Task: estimate the MACE-MPA-0 (machine-learned potential) result for Sr2TiSnO6 (I4/m) (-0.8% uniaxial strain along [100]).
Answer: lowest optical phonon at the zone centre (negative if imaginary) -42.52 cm⁻¹

Q: What does TASK give for In2AlPAs2 (Imm2) (+3% shear strain between [010] and [001])?
A: The theoretical smallest direct gap is 1.743 eV.

Q: What does DFT (PBE) give for TaBiSr<sub>2</sub>O<sub>6</sub> (Pmm2) (cell parameters taken from Ba<sub>2</sub>BiTaO<sub>6</sub>) (remark: doubtful)?
A: The hole mass (harmonic mean over directions) is 1.159 m_e.

Q: What does MACE-MPA-0 (machine-learned potential) give for Al<sub>4</sub>Ni<sub>3</sub>Co (R3)?
A: The volume is 12 Å³ per atom.

Q: What does DFT (LDA) give for ZnCdMg<sub>6</sub>Se<sub>8</sub> (Cmmm)?
A: The lowest optical phonon at the zone centre (negative if imaginary) is -35.98 cm⁻¹.

Q: What does DFT (r2SCAN) give for MoTiN (I-4m2)?
A: The volume is 12 Å³ per atom.

Q: What does DFT (r2SCAN) give for WC-type NbN (-4.5% equibiaxial strain in (0001))?
A: The volume is 10 Å³ per atom.
In the lab, unstrained NbN (P-6m2) shows a volume of 10.44 Å³/atom (diffraction).

Q: What does DFT (PBE) give for Sn<sub>5</sub>PbBa<sub>4</sub>O<sub>15</sub> (P4/mmm) ((001) plane strained biaxially by +2%, remaining dimensions unchanged)?
A: The mean in-plane stress, positive in tension is 5.768 GPa.

Task: estimate the DFT (r2SCAN) result for HgSTe4 (Pmmn) (at 6 GPa).
Answer: volume 26 Å³ per atom

Task: estimate the DFT (PBE) result for MgGeZn2O4 (P3m1).
Answer: formation energy -1.5 eV per atom

Task: estimate the DFT (PBEsol) result for HfMoC<sub>2</sub> (P-3m1).
Answer: density 10.66 g/cm³, mean distance to the nearest neighbour 2.245 Å, lattice constant a 3.124 Å, lattice constant c 5.502 Å and mean distance from the Hf site to its 6 nearest neighbours 2.316 Å

Q: What does DFT (PBE) give for Fe<sub>6</sub>Ta<sub>7</sub> (R-3m) (spins antiparallel between neighbouring (0001) planes)?
A: The lattice constant a is 4.935 Å, the lattice constant c is 27.17 Å, the density is 13.93 g/cm³ and the mean distance to the nearest neighbour is 2.579 Å.

Q: What does GW (G0W0 from PBEsol) give for BiNaO<sub>3</sub> (R-3c)?
A: The theoretical band gap is 1.2 eV.
Experiment gives BiNaO3 (R-3) a band gap of 2.53 eV.

Q: What does r²SCAN+rVV10 give for Pb2ZrGeO6 (Amm2)?
A: The volume is 14 Å³ per atom.

Task: estimate the PET-MAD-S 1.6 (machine-learned potential) result for ordered AgSn<sub>0.5</sub>Si<sub>0.5</sub> (Pmn2<sub>1</sub>) (remark: without LO-TO splitting).
Answer: highest zone-center phonon 258 cm⁻¹

Q: What does DFT (PBEsol) give for ordered In<sub>0.5</sub>Ga<sub>0.5</sub>N (Cm) (under uniaxial strain of -1.5% in the [010] direction) (remark: doubtful: the gap is so narrow that the bands may be inverted)?
A: The electron effective mass is 0.06 electron masses.

Q: What does DFT (PBE) give for PrMnCo (Ima2)?
A: The longest distance from Mn to its first shell of neighbours is 2.587 Å.

Task: estimate the DFT (PBE) result for NbTaK<sub>2</sub>O<sub>6</sub> (P4/mmm).
Answer: theoretical smallest direct gap 1.931 eV

Task: estimate the DFT (PBE) result for H<sub>2</sub>HfWO<sub>6</sub> (R-3).
Answer: hole mass (harmonic mean over directions) 0.766 m_e

Q: What does DFT (PBEsol) give for SnSi<sub>5</sub>Ge<sub>6</sub> (Pmm2) (under uniaxial strain of +0.75% in the [010] direction)?
A: The volume is 23 Å³ per atom.

Q: What does DFT (PBE) give for CrAs (Pnma)?
A: The theoretical band gap is 0.0 eV.
Experiment gives CrAs (Pnma) a band gap of 0 eV (MnP type, a metal, no gap).

Q: What does DFT (PBE) give for W7Mo (C2/m) (-0.8% uniaxial strain along [010])?
A: The lattice constant a is 5.520 Å, the lattice constant b is 8.918 Å, the lattice constant c is 5.524 Å, the density is 17.92 g/cm³, the mean distance to the nearest neighbour is 2.739 Å and the shortest distance from W to its first shell of neighbours is 2.739 Å.

Task: estimate the SevenNet-0+D3(BJ) (machine-learned potential) result for Li2AgBr3 (C2/m).
Answer: lowest optical phonon at the zone centre (negative if imaginary) 41.89 cm⁻¹

Task: estimate the DFT (PBE) result for PbSiCSe (R3m) (at a pressure of 2 GPa) (remark: doubtful).
Answer: hole mass (harmonic mean over directions) 0.536 m_e